compound	symmetry	experimental value	method	remark	cell volume per atom [A^3/atom]
Ca2AgGa5	Cmcm	-	PET-MAD-S 1.6 (machine-learned potential)	-	21
ordered Hf$_{0.5}$Ti$_{0.5}$FeIrGa	P-4m2	-	PET-OMat-S (machine-learned potential)	-	14
In$_{4}$SnTe$_{5}$	I4/mmm	-	DFT-PBEsol	-	30
cesium hexabromotungstate(IV)	Fm-3m	volume 34.34 Å³/atom (diffraction)	DFT-r2SCAN	-	35
Ti$_{2}$MnIn	P4/mmm	-	DFT-r2SCAN	-	16
AgCu$_{2}$Al	Pmmn	-	EAM (force field)	-	15
alpha-silver gallium oxide	-	AgGaO2 (Pna21): volume 13.59 Å³/atom (293 K, diffraction)	DFT-PBEsol	-	12
Ag$_{5}$Cu$_{4}$	Fmm2	-	EAM (force field)	-	15
BTeS	P-1	-	HSE06+D3	-	28
V$_{2}$Mo$_{2}$C$_{3}$	C2/m	-	PET-MAD-S 1.6 (machine-learned potential)	-	11
ordered Mg$_{0.75}$Hg$_{0.25}$Te	P-43m	-	DFT-PBEsol	-	34
AuCuSeS$_{3}$	P2$_{1}$/m	-	PET-MAD-S 1.6 (machine-learned potential)	-	21
BaV$_{2}$F$_{6}$	P-31m	-	SevenNet-l3i5 (machine-learned potential)	not the ground state	17
CsZnAs	P-6m2	-	PET-OMat-S (machine-learned potential)	-	32
Hf3Fe	Cmcm	-	DFT-r2SCAN	doubtful	19
tellurium dioxide	Fdd2	TeO2 (P41212): volume 14.70 Å³/atom (diffraction)	DFT-PBEsol	doubtful: it relaxed to a cell whose proportions differ from the given one's by over 8%	16